| compound | symmetry | system | functional | remark | result | experiment |
|---|---|---|---|---|---|---|
| Cs₂IBr | #225 | -0.8% biaxial strain in the (001) plane | DFT-PBE | without LO-TO splitting | top optical phonon 63 cm-1 | - |
| MgLiSn intermetallic | #216 | +3% uniaxial strain along [111] | DFT-PBE | - | density of states within about 0.2 eV of the Fermi level 0.435 states/eV per atom; mean Fermi velocity 8.198 10⁵ m/s | - |
| alpha-GeTe | #160 | +3% biaxial strain in the (0001) plane | DFT-PBEsol | without LO-TO splitting | top optical phonon 102 cm-1 | unstrained GeTe (rhombohedral, R3m): highest zone-centre phonon 122 cm⁻¹ (A1 mode, Raman) |
| CuAu-ordered GaAlAs₂ | - | -2% biaxial strain in the (001) plane | HSE06@PBE | - | theoretical smallest direct gap 1.693 eV | - |
| In₃GaSe₄ (indium gallium selenide) | #8 | - | PET-OMat-S+D3(BJ) (machine-learned potential) | - | lowest optical phonon at the zone centre (negative if imaginary) 35.52 cm⁻¹ | - |
| SnGeSeTe | #26 | -2% biaxial strain in the (100) plane | rev-vdW-DF2 | - | volume 27.0 Å³/atom | - |
| Ti2NbVO8 | C2/m | - | DFT-PBE | - | energy of formation -2.78 eV/atom | - |
| zinc-blende GaAs | #216 | - | DFT-PBEsol | - | volume 23.2 Å³/atom | volume 22.59 Å³/atom (diffraction) |
| CoNiCu intermetallic | #8 | - | DFT-PBEsol | - | density of states within about 0.2 eV of the Fermi level 1.095 states/eV per atom; spin polarisation near the Fermi level -68.79 %; largest spin moment on one atom 1.614 μB | - |
| GeZr2O6 | C2 | - | PBEsol0 | - | theoretical smallest direct gap 6.918 eV | - |
| montroydite (HgO) | Pnma | - | PBE+D3(BJ) | doubtful | theoretical band gap 1.14 eV | band gap 2.2 eV |
| HfTi3O8 | P-42m | - | DFT-r2SCAN | - | mean electron mass 2.23 m_e | - |
| GaIn2BBi4 | P3m1 | - | PET-OMat-S (machine-learned potential) | - | energy of formation 0.38 eV/atom | - |
| HfTaCN | #160 | - | DFT-r2SCAN | - | density of states within about 0.2 eV of the Fermi level 0.286 states/eV per atom; mean Fermi velocity 7.803 10⁵ m/s | - |
| Sc4AlN5 | C2/m | - | PBEsol0 | - | theoretical smallest direct gap 3.090 eV | - |
| CoPd2Si6 | Immm | - | DFT-PBEsol | - | energy of formation -0.40 eV/atom | - |